DFT results

According to a learned potential, quasi-harmonic to first order, on a structure that the potential relaxed and DFT didn't, Sr7PtSn8O24 in No. 99 has a mean linear thermal expansion at 300 K by a learned potential of 7.3 10⁻⁶/K, a mean linear thermal expansion from 300 to 1000 K by a learned potential of 8.6 10⁻⁶/K, a mean Grüneisen parameter at 300 K by a learned potential of 1.42, a thermal pressure coefficient at 300 K by a learned potential of 3.56 MPa/K, a thermal expansion along a at 300 K by a learned potential of 7.8 10⁻⁶/K and a thermal expansion along b at 300 K by a learned potential of 7.8 10⁻⁶/K.

At the r2SCAN+rVV10 level, Na4Si3B3O12Br in No. 218 shows a density of 2.75 g/cm³, an energy above competing phases of 27 meV/atom and a cohesive energy of 5.85 eV/atom.

According to r2SCAN+rVV10, C-type Sc2O3 has a density of 3.88 g/cm³, an energy above competing phases of -886 meV/atom and a cohesive energy of 7.31 eV/atom. Experiment gives it a density of 3.864 g/cm³ (body-centred cubic) and a cohesive energy of 7.03 eV per atom (with the zero-point motion left in, extrapolated to 0 K, from enthalpies of formation and atomisation).

According to HSE06, Y4O5Te in No. 164 has a calculated least direct gap of 1.55 eV and a calculated band gap with spin-orbit coupling of 1.10 eV.

At the r2SCAN+rVV10 level, Y2ZnTe4 in No. 62 shows a bulk modulus of 44 GPa.

According to r2SCAN, LaNd2Ir6 in No. 74 has a volume of 18.8 Å³/atom.

At the r2SCAN+U level, the (101) facet of Sr3Fe2TiO8 in No. 123 shows a surface energy of 1.09 J/m2.

According to r2SCAN+U, Ni13IrO14 in No. 148 has a formation energy of -1.07 eV/atom.

At the r2SCAN level, CuIn2AsS2 in No. 119 shows a shear modulus of 27 GPa and a Young's modulus of 70 GPa.

At the r2SCAN+rVV10 level, ZnInAlSnN4 in No. 7 shows a calculated band gap of 1.28 eV.

According to r2SCAN+rVV10, Cs3Ga13As10 in No. 200 has a volume of 24.2 Å³/atom.

At the HSE06 level, CeGeO4 in I41/a shows a calculated band gap of 3.25 eV.

At the r2SCAN level, TmSbO4 in No. 2 shows a density of 8.07 g/cm³ and an energy above competing phases of -93 meV/atom.

At the r2SCAN+rVV10 level, AsI3 in No. 148 shows a volume of 37.7 Å³/atom. Experiment gives it a volume of 40.19 Å³/atom (diffraction).

At the G0W0 from r2SCAN (with r2SCAN's spin-orbit coupling added) level, NaLa(O2)2 in No. 7 shows a calculated least direct gap by G0W0 with spin-orbit coupling of 6.38 eV and a calculated excess of the least direct gap over the band gap by G0W0 with spin-orbit coupling of 0.03 eV.

According to r2SCAN+rVV10, the (10-1) facet of Li3Ga3SiTe4Se4 in No. 3 has a surface energy of 0.51 J/m2.